First-principles data

Compound  Space group  System  lab value  Method  Remark  Result
Cd₂Pb₂SSe₃  Cm  under 1.5 GPa  -  BEEF-vdW  doubtful  electron effective mass 0.21 m_0
Hg₉PbMg₂S₆Te₆  Cm  -  -  PET-OMAD-S (machine-learned potential)  -  Hill shear modulus 9.78 GPa; E_Hill 27.25 GPa; Hill-averaged Poisson ratio 0.393; polycrystalline P-wave velocity 2.833 km s⁻¹; speed of sound (shear waves, polycrystal) 1.188 km s⁻¹; elastic Debye temperature θD 128.5 K
NaCl-type lanthanum monosulphide  -  -  volume 24.24 Å³/atom (diffraction)  DFT (PBEsol)  -  volume per atom 24.4 Å^3/atom
Ni₃Hf₃Ge₂Si  P6̄2m  -  -  PET-OMat-S (machine-learned potential)  -  E_form -0.71 eV per atom
CuLi₃I₄  Amm2  -  -  HSE06 hybrid DFT  -  electron effective mass 0.29 m_0
MnNa₂F₆  P3̄1m  opposite spins on successive (112̄0) layers  -  PBEsol+SOC  -  magnetization M 0.00 Bohr magnetons per atom
PdNi₃Co₄  P2/m  -  -  EAM (force field)  -  bulk modulus B0 173 GPa
NbZrSe₄  P2/m  -  -  optPBE-vdW  doubtful: it includes the strain energy of another functional's geometry  E_form -1.08 eV per atom
diaboleite (H₄Pb₂CuO₄Cl₂)  -  -  -  DFT (PBEsol)  -  maximum local spin moment 0.603 μ_B; median ħω of optical transitions 6.600 eV
Ta₂HfS₂Se₄  P3m1  -  -  rev-vdW-DF2  -  volume per atom 22.6 Å^3/atom
BaSrZn2Si2  P-6m2  -  -  r2SCAN meta-GGA  -  electronic DOS in a window of about ±0.4 eV centered on the Fermi energy 0.351 states/eV per atom
Ag₂Co₄MoTi  P4̄m2  -  -  MACE-MPA-0 (machine-learned potential)  -  volume per atom 13.6 Å^3/atom
ZnSn₄SeTe₄  R3m  -  -  r2SCAN meta-GGA  doubtful: this method may have relaxed the cell to another structure than the given one  electron effective mass 0.16 m_0
MnFeCo2As2  Pmc21  -  -  MACE-MPA-0 (machine-learned potential)  -  E_form -0.21 eV per atom
SnHf₂S₄Te₂  P3m1  -  -  rev-vdW-DF2  -  electronic DOS in a window of about ±0.2 eV centered on the Fermi energy 0.319 states/eV per atom
Cu₃CoSc₄  Pmm2  -  -  BLYP  -  electronic DOS in a window of about ±0.2 eV centered on the Fermi energy 0.762 states/eV per atom